DFT results

HfVMo (space group #74), (031) surface plane by DFT (r2SCAN) → surface energy γ 2.82 J m-2
HfGeO₄ (hafnium germanate) (space group #141), (100) surface plane by DFT (r2SCAN) → E_vac − E_VBM 7.55 eV
LiYO₂ (space group #129) by DFT (r2SCAN) → volume per atom 12.3 Å³ per atom [lab value: LiYO2 (P21/c): volume = 12.87 Å³/atom (diffraction)]
Mo₂Ni₃Si Laves phase by DFT (r2SCAN) (remark: the magnetic order is undecided) → site magnetic moment (max.) 0.43 μB, μ_0M 0.00 T, magnitude of the spin polarization at the Fermi level 0.00 %, FM stabilisation energy against the most favourable competing order 0.0 meV per magnetic atom